DFT results

| Formula | Space group | Case | Functional | Result | observed |
|---|---|---|---|---|---|
| β-indium monoselenide | - | under 1.5 GPa pressure | PBE+D3(BJ) | cell parameter a 3.970 angstrom; c-axis lattice parameter 16.36 angstrom; ρ_calc 5.766 g cm⁻³; nearest-neighbor distance averaged over all atoms 2.636 angstrom; smallest first-neighbour distance of selenium 2.636 angstrom; longest Se–X distance (X = first-shell neighbor) 2.636 angstrom | InSe (P63/mmc) at ambient pressure: a = 4, c = 16.62 Å (powder, X-ray diffraction); InSe (hexagonal, P63/mmc) at ambient pressure: density = 5.55 g/cm³ |
| GeBiSbSe4 | I-4m2 | under 2 GPa pressure | GGA-PBEsol | cell parameter a 5.656 angstrom; c-axis lattice parameter 11.03 angstrom; ρ_calc 6.770 g cm⁻³; nearest-neighbor distance averaged over all atoms 2.775 angstrom; smallest first-neighbour distance of germanium 2.710 angstrom; longest Ge–X distance (X = first-shell neighbor) 2.832 angstrom | - |
| LaLuGeI2 | - | 2D form | GGA-PBEsol | cell parameter a 4.260 angstrom; nearest-neighbor distance averaged over all atoms 3.009 angstrom; z_max − z_min of the atomic positions 7.153 angstrom; smallest first-neighbour distance of germanium 2.857 angstrom; longest Ge–X distance (X = first-shell neighbor) 2.986 angstrom | - |
| KScTi2O6 | Pmm2 | - | r²SCAN | cell parameter a 3.445 angstrom; b-axis lattice constant 7.504 angstrom; c-axis lattice parameter 4.826 angstrom; ρ_calc 3.671 g cm⁻³; nearest-neighbor distance averaged over all atoms 1.953 angstrom | - |